First-principles data

Compound, Space group, Method, Volume per atom [Å3/atom], observed
Zr5HgCdPbB8, P3m1, r2SCAN, 13.6, -
Mn5Sc2O8, "Cmmm, No. 65", HSE06, 11.6, -
AgTa2F12, "P-1, No. 2", r²SCAN+D4, 14.4, volume 14.84 Å³/atom (diffraction)
Cu2Ti5O11, P-1, r²SCANh, 12.8, -
Mg4TiN4, "Cmcm, No. 63", r2SCAN, 12.2, -
K2SrBr4, "Pbam, No. 55", r2SCAN, 36.8, -
B1 InAs, -, r2SCAN, 23.0, InAs (F-43m): volume 27.79 Å³/atom (diffraction)
K7Na8MoC16, "Pm, No. 6", r2SCAN, 18.4, -